Computed values

formula	symmetry	system	functional	remark	bulk modulus [GPa]	measured
InGaAlP<sub>3</sub>	P3m1, No. 156	-	PET-OMat-S (machine-learned potential)	-	71	-
Si<sub>3</sub>N<sub>4</sub>	Fd-3m, No. 227	on the lattice of Ge3N4	PET-OMat-S (machine-learned potential)	-	112	unstrained Si3N4 (P63/m): bulk modulus 270 GPa (equation of state)
Sn	Fd-3m, No. 227	at 8 GPa	GFN1-xTB (tight binding)	-	92	Sn (Fd-3m) at ambient pressure: bulk modulus 42.5 GPa (semiconducting form)
PdNi3Si4	Pm	-	GFN1-xTB (tight binding)	doubtful: it relaxed to a cell whose proportions differ from the given one's by over 8%	102	-